Computed values

HSE06 gives TlTaF<sub>6</sub> in R-3 a calculated bandgap energy of 6.27 eV. HSE06 predicts that CsSnAs in P6<sub>3</sub>mc has a calculated bandgap energy of 0.64 eV. HSE06 predicts that Cs2NaBiCl6 in Fm-3m has a calculated bandgap energy of 4.69 eV. Experimentally, it has an optical gap of 3.42 eV (UV-vis absorption). r2SCAN predicts that ScAg2Si2 in I4/mmm (no spin) has a calculated bandgap energy of 0.00 eV.